With hybrid DFT (HSE06), we obtain for BaCd2 (space group P6/mmm) (remark: doubtful: it relaxed to a cell whose proportions differ from the given one's by over 8%; without LO-TO splitting) a highest Γ-point phonon frequency of 104 cm^-1.
With DFT (r2SCAN), we obtain for scheelite-type yttrium vanadate (+2% uniaxial strain along [001]) (remark: without LO-TO splitting) a highest Γ-point phonon frequency of 845 cm^-1. In experiments on unstrained YVO4 (I41/a), the highest zone-centre phonon is 829.4 cm⁻¹ (Raman scattering).